Computed values

CuAu-ordered Ga2PAs by GFN1-xTB (tight binding) → modulus of rigidity (Hill average) 33.55 GPa, VRH-averaged elastic modulus E 85.43 GPa, C11 114.1 GPa, C12 29.06 GPa, C13 46.04 GPa, C33 94.50 GPa
Al4P2AsSb (space group Cm) by PBEsol → modulus of rigidity (Hill average) 38.96 GPa, VRH-averaged elastic modulus E 99.20 GPa, VRH Poisson's ratio 0.273, theoretical Vickers hardness (H_v, empirical model) 5.883 GPa, polycrystalline longitudinal sound velocity 6.141 km/s
sphalerite (ZnS) by PET-MAD-S 1.6 (machine-learned potential) → modulus of rigidity (Hill average) 33.93 GPa, VRH-averaged elastic modulus E 88.45 GPa, C11 102.6 GPa, C12 61.32 GPa, C44 47.37 GPa [experimental value: shear modulus 33 GPa (cubic, polycrystal, 293 K), Young's modulus 87.6 GPa, C11 108 GPa (cubic, single crystal, 298 K), C12 64.8 GPa (cubic (-43m), single crystal), C44 43.6 GPa (sphalerite, single crystal, 298 K)]
SnSiSSe3 (space group P3m1) by PET-MAD-S 1.6+D3(BJ) (machine-learned potential) → modulus of rigidity (Hill average) 20.25 GPa, VRH-averaged elastic modulus E 51.38 GPa, C11 122.5 GPa, C12 49.75 GPa, C13 10.41 GPa, C33 32.51 GPa
NbC (space group P63/mmc), on the lattice of NbN by PET-OMAD-S (machine-learned potential) → modulus of rigidity (Hill average) 193.3 GPa, VRH-averaged elastic modulus E 495.3 GPa, C11 631.1 GPa, C12 241.1 GPa, C13 228.2 GPa, C33 742.9 GPa [experimental value: unstrained NbC (Fm-3m): shear modulus 198 GPa (room-temperature experiment of Brown et al. 1966), Young's modulus 580 GPa]
PtCo3Ti2Si2 (space group Pm) by PET-OMat-S (machine-learned potential) → modulus of rigidity (Hill average) 39.82 GPa, VRH-averaged elastic modulus E 110.2 GPa, VRH Poisson's ratio 0.384, polycrystalline longitudinal sound velocity 5.053 km/s, polycrystalline transverse sound velocity 2.192 km/s, θ_D from elastic constants 312.6 K
zinc-blende GaAs by PET-OMat-S (machine-learned potential) → modulus of rigidity (Hill average) 38.15 GPa, VRH-averaged elastic modulus E 94.17 GPa, C11 95.05 GPa, C12 41.02 GPa, C44 48.08 GPa, VRH Poisson's ratio 0.234 [experimental value: shear modulus 46.6 GPa, Young's modulus 117 GPa, C11 119 GPa (zincblende, 300 K, recommended value), C12 53.8 GPa (zinc blende, 300 K), C44 59.4 GPa (at room temperature, on a single crystal), Poisson's ratio 0.29 (sphalerite)]
ScNiP (space group F-43m) by LDA → modulus of rigidity (Hill average) 88.41 GPa, VRH-averaged elastic modulus E 225.0 GPa, C11 274.1 GPa, C12 109.9 GPa, C44 92.89 GPa